Simulation summary

B4 Nb1 Ti1 in Immm / r2SCAN meta-GGA / density of states at the Fermi level: 0.24 per eV per atom
Fe8 Hf1 Sc3 in R3m / r2SCAN meta-GGA / C11: 248 GPa / C12: 86.1 GPa / C13: 78.3 GPa / C33: 255 GPa / C44: 72.3 GPa / C14: -11.4 GPa
Ag1 Ru3 Sc4 in P4/mmm / r2SCAN meta-GGA / ρ × λ (worst axis): 14.7 ×10⁻¹⁶ Ω m²
Cr1 O4 Ta1 in P21/c / r²SCAN+U / bulk modulus B0: 231 GPa [experiment: Cr1 O4 Ta1 (alloy, P42/mnm): bulk modulus = 181 GPa]
ordered Pd3Ga0.5Al0.5 in Cmmm / r2SCAN meta-GGA / unscreened Drude plasma energy: 4.53 eV / lowest bare plasma energy over all polarisations: 4.26 eV / plasmonic FOM (−Re ε/Im ε) at 633 nm: 0.25 / solar absorptance αs (opaque): 39 % / light transmittance τv of a 10 nm layer: 23 % / hyperbolic bandwidth: 0.00 eV
Al1 Nb4 Ru5 in P4/mmm / r2SCAN meta-GGA / volume-normalized absorption cross section of a small nanosphere in water (400–700 nm): 7.5 μm²/μm³ / volume-normalized absorption cross section of a small nanosphere in water (700–1350 nm): 4.6 μm²/μm³
Ba1 O3 Po1 in P21/m / r2SCAN meta-GGA / number of electrons in occupied 5p states per Ba atom: 5.9 / barycentre of the filled part of the Ba 5p band referenced to the valence band edge Ev: -11.45 eV / number of electrons in occupied 6p states per Po atom: 1.9 / barycentre of the filled part of the Po 6p band referenced to the valence band edge Ev: -4.57 eV / number of electrons in occupied 2p states per O atom: 5.1 / barycentre of the filled part of the O 2p band referenced to the valence band edge Ev: -2.59 eV
ThCr2Si2-type TlCo2S2 / r2SCAN meta-GGA / hyperbolic bandwidth: 0.31 eV / interband ε2 averaged over 800–2500 nm: 4.0
La2 Mg1 O6 Rh1 in P21/c / r2SCAN meta-GGA / number of electrons in occupied 5d states per La atom: 1.2 / barycentre of the filled part of the La 5d band referenced to the valence band edge Ev: -3.56 eV / number of electrons in occupied 4f states per La atom: 0.2 / barycentre of the filled part of the La 4f band referenced to the valence band edge Ev: -2.60 eV / number of electrons in occupied 4d states per Rh atom: 6.9 / barycentre of the filled part of the Rh 4d band referenced to the valence band edge Ev: -3.38 eV
Ir1 Ni2 Ta2 in P4/mbm / r2SCAN meta-GGA / bulk modulus B0: 273 GPa
At1 Mn1 O6 Rb1 in P312 / r²SCAN shifted to the HSE06 gap / refractive index perpendicular to the c axis at 589 nm: 2.30 / n (E ∥ c, λ = 589 nm): 1.95
F6 Na4 Ni1 in R-3c / r²SCAN+U / ⟨q_Bader⟩(Na): 0.90 e / ⟨q_Bader⟩(Ni): 1.43 e / ⟨q_Bader⟩(F): -0.84 e
P2O3F4 in Pcca / r²SCAN+rVV10 / electric field gradient (EFG) Vzz at phosphorus nuclei: -7.66 ×10²¹ V/m² / ηQ(P): 0.09
Cd1 F8 Hg2 Sr1 in I-4m2 / r²SCAN shifted to the HSE06 gap / refractive index perpendicular to the c axis at 589 nm: 1.66 / n (E ∥ c, λ = 589 nm): 1.67
CdSnGeAsP in P1 / r2SCAN meta-GGA / mean Bader atomic volume of cadmium: 22.1 Å3 / mean Bader atomic volume of tin: 24.9 Å3 / mean Bader atomic volume of germanium: 20.9 Å3 / mean Bader atomic volume of arsenic: 27.2 Å3 / mean Bader atomic volume of phosphorus: 25.6 Å3
Ca3 Cu1 Ga3 Si2 in P-62m / r2SCAN meta-GGA / electric field gradient (EFG) Vzz at silicon nuclei: -6.04 ×10²¹ V/m² / ηQ(Si): 0.00
Co1 Ir6 Zn1 in C2/m / r2SCAN meta-GGA / number of electrons in occupied 3d states per Co atom: 7.6 / occupied Co 3d band center relative to the Fermi level: -2.72 eV / number of electrons in occupied 5d states per Ir atom: 7.9 / occupied Ir 5d band center relative to the Fermi level: -3.55 eV / number of electrons in occupied 3d states per Zn atom: 9.9 / occupied Zn 3d band center relative to the Fermi level: -7.39 eV
NiCmO3 in Pnma / r²SCAN+U / ρ × λ (worst axis): 44.3 ×10⁻¹⁶ Ω m² / charge-current spin polarization Pj: 100 %
Li3 S4 Sb1 in Pmn21 / r2SCAN meta-GGA / mean Bader atomic volume of lithium: 3.7 Å3 / mean Bader atomic volume of antimony: 18.9 Å3 / mean Bader atomic volume of sulfur: 36.4 Å3
Cs4PaU3O12 in Im-3m / r²SCAN+U / dNN(U–O): 2.19 angstrom / dNN(Pa–O): 2.21 angstrom / dNN(Cs–O): 3.11 angstrom
As3 La2 Ni4 Zn1 in P-4m2 / r2SCAN meta-GGA / ωp: 3.54 eV / rms electron group velocity at EF: 3.81 ×10⁵ m/s / ρλ: 15.9 ×10⁻¹⁶ Ω m² / lowest Drude plasma frequency: 2.79 eV / largest principal plasma frequency: 3.86 eV / ρλ along the most favorable axis: 13.1 ×10⁻¹⁶ Ω m²
Cu2SiO3 in Imm2 / HSE06 hybrid DFT / calculated band gap Eg: 2.40 eV
Al1 Dy1 Pt1 in Pnma / r2SCAN meta-GGA / Dy 5d projected DOS at the Fermi level (states/eV per Dy atom): 0.56 / Pt 5d projected DOS at the Fermi level (states/eV per Pt atom): 0.15 / Al 3p projected DOS at the Fermi level (states/eV per Al atom): 0.41
Br4 Cs2 F2 Pu1 in C2/m / r²SCAN+rVV10 / mean atomic volume: 32.2 Å³ per atom
Au1 Mg2 Si1 Sr1 in I4mm / r2SCAN meta-GGA / absorptive part of the interband relative permittivity at 0.5 eV: 23 / absorptive part of the interband relative permittivity at 0.75 eV: 11 / absorptive part of the interband relative permittivity at 1 eV: 6.7 / absorptive part of the interband relative permittivity at 1.25 eV: 7.9 / absorptive part of the interband relative permittivity at 1.5 eV: 13 / absorptive part of the interband relative permittivity at 2 eV: 22
Cu5 Ga2 Mn1 in P4/mmm / r2SCAN meta-GGA / mean Bader atomic volume of manganese: 11.4 Å3 / mean Bader atomic volume of copper: 12.5 Å3 / mean Bader atomic volume of gallium: 13.5 Å3
In1 Pt5 Sn1 in P4/mmm / r2SCAN meta-GGA / heat of formation: -0.41 eV per atom
C16H20INO2 in P-1 / r²SCAN + spin-orbit coupling / valence-band spin splitting Δv: 0.00 meV / α (VB spin splitting): 0.00 eV Å / energy separation of the spin-split conduction bands: 0.00 meV / spin-splitting coefficient αCB: 0.00 eV Å
In6Se3S2 in R-3m / r²SCAN+rVV10 / C11: 77.6 GPa / C12: 34.0 GPa / C13: 31.7 GPa / C33: 49.4 GPa / C44: 20.6 GPa / C14: -7.8 GPa
Au1 Ge4 Ni2 in R-3m / r2SCAN meta-GGA / ρ × λ (worst axis): 22.1 ×10⁻¹⁶ Ω m²
H3 N2 Na3 in Pm / r2SCAN meta-GGA / heat of formation: -0.31 eV per atom
Ag1 Er1 Sn1 in P-62m / r2SCAN meta-GGA / volume-normalized absorption cross section of a small nanosphere in water (400–700 nm): 11 μm²/μm³ / volume-normalized absorption cross section of a small nanosphere in water (700–1350 nm): 3.9 μm²/μm³